First-principles data

GaAl3SbAs3 (R3m, No. 160), -2.4% [1-100] uniaxial strain by r2SCAN meta-GGA => lattice parameter along the a axis 4.031 Å, c 40.32 Å, density ρ 4.297 g/cm3, avg. NN distance r_NN 2.471 Å, minimum first-shell distance around As 2.448 Å, largest As–ligand distance in the first coordination shell 2.485 Å
Rb2KTeH (P4/mmm, No. 123) by HSE06 hybrid DFT => lattice parameter along the a axis 5.592 Å, c 5.466 Å, density ρ 3.289 g/cm3, avg. NN distance r_NN 2.994 Å
Ti3Co2Cu (P4/mmm), +1.5% biaxial strain in the (001) plane by r2SCAN meta-GGA => lattice parameter along the a axis 3.060 Å, c 8.909 Å, density ρ 6.471 g/cm3, avg. NN distance r_NN 2.612 Å, minimum first-shell distance around Co 2.599 Å, largest Co–ligand distance in the first coordination shell 2.626 Å
Pb5SnS2Te4 (Pm, No. 6) by r2SCAN meta-GGA => lattice parameter along the a axis 7.716 Å, unit cell dimension b 4.479 Å, c 11.13 Å, density ρ 7.465 g/cm3, avg. NN distance r_NN 2.976 Å, β (conventional cell) 90.56 deg
TiNbGaAl (Pmmm, No. 47), (100) plane strained biaxially by +1% by r2SCAN meta-GGA => lattice parameter along the a axis 3.852 Å, unit cell dimension b 4.044 Å, c 4.129 Å, density ρ 6.132 g/cm3, avg. NN distance r_NN 2.792 Å, minimum first-shell distance around Al 2.792 Å
germanium(IV) selenide (GeSe2) (I-42d, No. 122), (110) plane strained biaxially by +1.5% by r2SCAN meta-GGA => lattice parameter along the a axis 5.960 Å, c 9.673 Å, density ρ 4.458 g/cm3, avg. NN distance r_NN 2.374 Å, minimum first-shell distance around Ge 2.374 Å, largest Ge–ligand distance in the first coordination shell 2.377 Å; vs expt.: unstrained GeSe2 (I-42d): a = 5.731, c = 9.691 Å (powder X-ray diffraction); unstrained GeSe2 (orthorhombic): density = 4.345 g/cm³
ZnCdO2 (P4/mmm), +2.4% uniaxial strain along [001] by r2SCAN meta-GGA => lattice parameter along the a axis 3.176 Å, c 4.623 Å, density ρ 7.469 g/cm3, avg. NN distance r_NN 2.246 Å, minimum first-shell distance around Zn 2.246 Å, largest Zn–ligand distance in the first coordination shell 2.312 Å
cobalt monogermanide (CoGe) (Pnma, No. 62) by r2SCAN meta-GGA => lattice parameter along the a axis 5.352 Å, unit cell dimension b 3.146 Å, c 6.094 Å, density ρ 8.516 g/cm3, avg. NN distance r_NN 2.324 Å, minimum first-shell distance around Co 2.324 Å; vs expt.: CoGe (Ni3Sn4 type, C2/m): density = 8.24 g/cm³ (pycnometric)
Cu3TaS2Te2 (Cmm2, No. 35) by r2SCAN meta-GGA => lattice parameter along the a axis 7.975 Å, unit cell dimension b 8.298 Å, c 5.691 Å, density ρ 6.093 g/cm3, avg. NN distance r_NN 2.396 Å, minimum first-shell distance around S 2.305 Å
ZrNbAlC (P-6m2) by r2SCAN meta-GGA => lattice parameter along the a axis 3.195 Å, c 14.30 Å, density ρ 5.862 g/cm3, avg. NN distance r_NN 2.410 Å
CuAu-ordered GaAlAs2, at 3 gigapascals by DFT (PBEsol) => lattice parameter along the a axis 3.963 Å, c 5.590 Å, density ρ 4.663 g/cm3, avg. NN distance r_NN 2.425 Å, minimum first-shell distance around As 2.425 Å, largest As–ligand distance in the first coordination shell 2.425 Å
ScInN2 (P4/nmm) by HSE06 hybrid DFT => lattice parameter along the a axis 3.230 Å, c 9.134 Å, density ρ 6.545 g/cm3, avg. NN distance r_NN 2.238 Å
MgSc3O (Pm-3m, No. 221) by r2SCAN meta-GGA => lattice parameter along the a axis 4.479 Å, density ρ 3.237 g/cm3, avg. NN distance r_NN 2.425 Å, minimum first-shell distance around Sc 2.240 Å, largest Sc–ligand distance in the first coordination shell 2.240 Å
CsRb2KH4 (P4/mmm), -1.5% biaxial strain in the (001) plane by HSE06 hybrid DFT => lattice parameter along the a axis 5.981 Å, c 6.098 Å, density ρ 2.641 g/cm3, avg. NN distance r_NN 2.990 Å, minimum first-shell distance around H 2.990 Å, largest H–ligand distance in the first coordination shell 3.049 Å
rock-salt BaTe (Fm-3m) by r2SCAN meta-GGA => lattice parameter along the a axis 7.062 Å, density ρ 4.995 g/cm3, avg. NN distance r_NN 3.531 Å, average nearest-neighbor distance around Ba (CN = 6) 3.531 Å; vs expt.: a = 6.99 Å (powder, X-ray diffraction), density = 5.13 g/cm³ (298 K)
HfTiVSi6 (Cm, No. 8) by DFT (PBEsol) => lattice parameter along the a axis 4.525 Å, unit cell dimension b 8.319 Å, c 6.879 Å, density ρ 5.847 g/cm3, avg. NN distance r_NN 2.584 Å, β (conventional cell) 102.1 deg
IrPt3Rh4 (R-3m, No. 166), at 1.5 gigapascals by r2SCAN meta-GGA => lattice parameter along the a axis 5.450 Å, c 13.33 Å, density ρ 17.27 g/cm3, avg. NN distance r_NN 2.723 Å, minimum first-shell distance around Rh 2.723 Å, largest Rh–ligand distance in the first coordination shell 2.725 Å
ferroelectric LiNbO3 (R3c), +0.5% biaxial strain in the (0001) plane by r2SCAN meta-GGA => lattice parameter along the a axis 5.163 Å, c 13.85 Å, density ρ 4.608 g/cm3, avg. NN distance r_NN 1.917 Å, minimum first-shell distance around O 1.880 Å, largest O–ligand distance in the first coordination shell 2.245 Å; vs expt.: unstrained LiNbO3 (R3c): a = 5.15, c = 13.867 Å (298 K); unstrained LiNbO3 (point group 3m, R3c): density = 4.7 g/cm³ (single crystal)
Nb3Si2 (P4/mbm) by r2SCAN meta-GGA => lattice parameter along the a axis 6.729 Å, c 3.508 Å, density ρ 7.003 g/cm3, avg. NN distance r_NN 2.537 Å, average nearest-neighbor distance around Nb (CN = 4) 2.644 Å
CaNiGeSi2 (I4mm) by r2SCAN meta-GGA => lattice parameter along the a axis 4.107 Å, c 9.831 Å, density ρ 4.557 g/cm3, avg. NN distance r_NN 2.438 Å
CdZn4S2Te3 (R3m, No. 160), (10-10) plane strained biaxially by +0.8% by HSE06 hybrid DFT => lattice parameter along the a axis 4.203 Å, c 51.91 Å, density ρ 5.112 g/cm3, avg. NN distance r_NN 2.497 Å, minimum first-shell distance around S 2.347 Å, largest S–ligand distance in the first coordination shell 2.578 Å
Pt2Pd3 (I4/mmm), +1.5% biaxial strain in the (110) plane by r2SCAN meta-GGA => lattice parameter along the a axis 2.759 Å, c 19.89 Å, density ρ 15.57 g/cm3, avg. NN distance r_NN 2.758 Å, minimum first-shell distance around Pd 2.757 Å, largest Pd–ligand distance in the first coordination shell 2.815 Å
Nb2MoO8 (P1, No. 1), (001) plane strained biaxially by +1.6% by r2SCAN meta-GGA => lattice parameter along the a axis 3.916 Å, unit cell dimension b 4.046 Å, c 10.17 Å, density ρ 4.304 g/cm3, avg. NN distance r_NN 1.823 Å, minimum first-shell distance around O 1.715 Å
CaCu3Si (I4mm, No. 107) by r2SCAN meta-GGA (remark: doubtful: two programs disagree under PBEsol) => lattice parameter along the a axis 4.203 Å, c 9.167 Å